Crystal & Symmetry & Case & Functional & Remark & Highest Γ-point phonon frequency [cm^-1] & expt. \\
\hline
NbSe$_2$ & - & 2D form & GFN1-xTB (tight binding) & without LO-TO splitting & 267 & - \\
tetragonal HfNbC$_2$ & P4/mmm, tetragonal & ε$_{biax}$ = +1.6% in the (100) plane & DFT-PBE & without LO-TO splitting & 575 & - \\
hcp Re & P6$_3$/mmc, hexagonal & +1.5% biaxial strain in (0001), no Poisson relaxation & EAM (force field) & without LO-TO splitting & 244 & - \\
RePtSb & F-43m & on the lattice of MnPtSb & AM05 & without LO-TO splitting & 161 & - \\
wurtzite CdO & - & +2% biaxial strain in (0001), no Poisson relaxation & DFT-PBEsol & without LO-TO splitting & 408 & unstrained CdO (rocksalt, Fm-3m): highest zone-centre phonon 262 cm⁻¹ (infrared measurements) \\
orthorhombic GeSiO$_4$ & Cmmm, orthorhombic & - & DFT-PBE & without LO-TO splitting & 851 & - \\
rhombohedral Cs$_2$ClI & R$\bar{3}$m, rhombohedral & - & MACE-MPA-0 (machine-learned potential) & without LO-TO splitting & 88 & - \\
orthorhombic BaSrTi$_2$O$_6$ & Amm2, orthorhombic & - & SevenNet-l3i5 (machine-learned potential) & without LO-TO splitting & 685 & - \\